{"compound": "Pt2Se3Te", "space_group": "#164", "system": "biaxial ε∥ = +2%, (0001) plane", "method": "PBE+D3(BJ)", "cell volume per atom [Å3/atom]": 21.0}
{"compound": "MoN3W2", "space_group": "#155", "system": "ordering with R32 symmetry, 58% of pairs unlike", "method": "DFT-LDA", "cell volume per atom [Å3/atom]": 9.9}
{"compound": "C5WZr4", "space_group": "#166", "system": "in the WTi4C5 lattice", "method": "GGA-PBE", "density of states N(E) averaged over approximately EF ± 0.2 eV [states/eV per atom]": 0.253}
{"compound": "LiNbO3-type NiO3Pb", "method": "PBE+U", "magnetization M [μB per atom]": 0.00}
{"compound": "CoNi3Si8", "space_group": "R-3m", "system": "+1.12% shear strain between [1-100] and [11-20]", "method": "GFN1-xTB (tight binding)", "E(ε) − E(0) [meV atom⁻¹]": 0.148, "shear stress component [GPa]": 0.293}
{"compound": "Ga2SSe", "space_group": "#186", "system": "biaxial ε∥ = -0.75%, (0001) plane", "method": "r²SCAN", "theoretical Eg^dir [eV]": 1.870}
{"compound": "rhombohedral barium titanate", "system": "biaxial ε∥ = -1.5%, (0001) plane", "method": "GGA-PBE", "cell volume per atom [Å3/atom]": 13.3, "observed": "unstrained BaTiO3 (R3m): volume = 12.85 Å³/atom (diffraction)"}
{"compound": "Cs3Ga4Ni", "space_group": "#59", "method": "GGA-PBE", "magnetization M [μB per atom]": 0.00}
{"compound": "Mg2CdZnS4", "space_group": "Cm", "method": "r²SCAN+D4", "average electron effective mass [m0]": 0.24}
{"compound": "AgIn3", "space_group": "P4/mmm", "method": "GGA-PBE", "lowest optical phonon frequency at Γ (imaginary shown as negative) [cm-1]": 16.81}
{"compound": "AlInN3Sc", "space_group": "#164", "system": "ordering with P-3m1 symmetry, 17% of pairs unlike", "method": "LAK", "remark": "doubtful: it includes the strain energy of another functional's geometry", "energy per atom referenced to the P-3m1-ordered phase with 33% unlike pairs [meV atom⁻¹]": -5.705}
{"compound": "zinc-blende InP", "space_group": "F-43m", "method": "GGA-PBEsol", "remark": "without LO-TO splitting", "highest-frequency Γ mode without LO–TO splitting [cm-1]": 296, "observed": "highest zone-centre phonon = 306.9 cm⁻¹ (zinc blende (B3), confocal micro-Raman)"}
{"compound": "NaNi2", "space_group": "#227", "method": "PET-OMat-S (machine-learned potential)", "longitudinal wave velocity of the polycrystalline aggregate [km/s]": 5.223, "vt (polycrystal) [km/s]": 2.997, "Debye temperature from elastic constants [K]": 410.5}
{"compound": "LiOH", "space_group": "P4/nmm", "system": "+1% biaxial strain in the (001) plane", "method": "DFT-LDA", "average electron effective mass [m0]": 0.67}
{"compound": "Si3N4 (silicon nitride)", "space_group": "#220", "system": "in the Ge3N4 lattice", "method": "GGA-PBE", "remark": "without LO-TO splitting", "highest-frequency Γ mode without LO–TO splitting [cm-1]": 715, "observed": "unstrained Si3N4 (P63/m): highest zone-centre phonon = 1047 cm⁻¹ (Raman)"}
{"compound": "Zr4CN3", "space_group": "Pm-3m", "system": "at 7.5 GPa", "method": "revPBE", "cell volume per atom [Å3/atom]": 12.1}
{"compound": "C15 Ir2La", "method": "GGA-PBEsol", "remark": "without LO-TO splitting", "highest-frequency Γ mode without LO–TO splitting [cm-1]": 202}
{"compound": "Ga2N4ScY", "space_group": "#82", "method": "GGA-PBEsol", "E_form [eV/atom]": -1.05}
{"compound": "K2RbSbCl6", "space_group": "Fm-3m", "method": "GGA-PBE", "E_form [eV/atom]": -1.51}
{"compound": "Cl2LiNa", "space_group": "#123", "method": "r²SCAN", "remark": "doubtful", "harmonic average of the effective mass of holes over crystal directions [m0]": 1.294}
{"compound": "Co3Pd", "space_group": "#166", "method": "r²SCAN", "density of states N(E) averaged over approximately EF ± 0.2 eV [states/eV per atom]": 0.906, "mean Fermi speed [10⁵ m/s]": 3.362, "spin polarization near EF [%]": -70.11, "largest atomic spin magnetic moment [Bohr magnetons]": 2.018}
{"compound": "B2CoFe", "space_group": "#119", "method": "GGA-PBE", "density of states N(E) averaged over approximately EF ± 0.2 eV [states/eV per atom]": 0.509, "spin polarization near EF [%]": -47.26, "largest atomic spin magnetic moment [Bohr magnetons]": 1.578}
{"compound": "Hf3S5Se3Zr", "space_group": "#8", "system": "biaxial ε∥ = -1%, (100) plane", "method": "PET-OMat-S+D3(BJ) (machine-learned potential)", "cell volume per atom [Å3/atom]": 22.4}
{"compound": "CuAlAs2P2", "space_group": "C2", "system": "-1.5% biaxial strain in the (001) plane", "method": "PET-MAD-S 1.6 (machine-learned potential)", "E(ε) − E(0) [meV atom⁻¹]": 4.189, "avg. in-plane stress (+ = tension) [GPa]": -2.392}